Simulation summary

crystal	space group	system	theory	remark	result	experiment
NaZnCoF6	P4_2nm, #102	-	PBE+U	-	theoretical E_CBM − E_VBM over the mesh k-points only (may exceed the true E_g, taken as 0 if below 0.1 eV) 1.91 eV	-
Fe4Ta2O9	P-3c1, #165	(0001)-plane biaxial strain: -1.5%	DFT-PBE	-	lattice strain Δd/d_0 of the (0001) planes 1.554 %	-
MgZnO2	P-4m2, #115	(001)-plane biaxial strain: -1%	DFT-PBE	-	static relative permittivity 7.7	-
GeSnO2	P4mm, #99	-	DFT-PBE	-	cell volume per atom 16.7 Å3/atom	-
GeSnO3	Amm2, #38	-	DFT-PBE	-	density 5.720 g/cc; nearest-neighbor distance averaged over all atoms 1.985 angstrom; length of lattice vector a 4.015 angstrom; b-axis lattice constant 5.831 angstrom; c-axis lattice parameter 5.935 angstrom; average of the 4 shortest interatomic distances from the Sn site 2.040 angstrom	-
YLuAl2O6	R3, #146	-	DFT-r2SCAN	-	cell volume per atom 11.2 Å3/atom	-
otavite (CdCO3)	R-3c	-	DFT-r2SCAN	-	elastic modulus C33 107.1 GPa; elastic modulus C44 36.19 GPa; Voigt-Reuss-Hill Poisson ratio ν_VRH 0.348; longitudinal wave speed c_L in a polycrystal 5.574 km s⁻¹; transverse elastic wave velocity in the polycrystal 2.694 km s⁻¹; Debye temperature Θ_D from the average sound velocity 399.4 K	-
La2Al3In	Pmm2	+2% biaxial strain in the (001) plane, other dimensions held	DFT-r2SCAN	-	near-Fermi-level density of states (DOS, window half-width ≈ 0.2 eV) 0.497 states/eV per atom	-
LaAs3O8	Cm, #8	-	DFT (LDA)	-	effective mass of electrons 1.32 mₑ	-
Mg3GaC	Pm-3m	-	RPBE	-	formation energy 0.11 eV atom⁻¹	-
ThPb2	P4/nmm, #129	-	PET-OMat-S (machine-learned potential)	-	elastic modulus C44 5.58 GPa; Voigt-Reuss-Hill Poisson ratio ν_VRH 0.366	-
hexagonal ZnSe	-	(0001)-plane biaxial strain: +2%	PET-MAD-S 1.6 (machine-learned potential)	without LO-TO splitting	ω_max(Γ) 207 1/cm	unstrained ZnSe (zinc blende, F-43m): highest zone-centre phonon = 205 cm⁻¹ (powder, 300 K, Raman scattering)
MnCo4Ni3	P-4m2	-	DFT-PBEsol	-	net magnetic moment μ 1.44 μB/atom	-
GeSiO4	P-42_1m, #113	(001)-plane biaxial strain: -1.2%	DFT-PBEsol	-	lattice strain Δd/d_0 of the (001) planes 0.719 %	-
Nb2SSe3	P3m1	-	GFN1-xTB (tight binding)	-	cell volume per atom 17.2 Å3/atom	-
BaPbTiSnO6	F-43m	+2.4% uniaxial strain along [001]	DFT (LDA)	-	strain energy E_s 5.235 meV per atom; uniaxial tensile stress (negative in compression) 5.560 GPa	-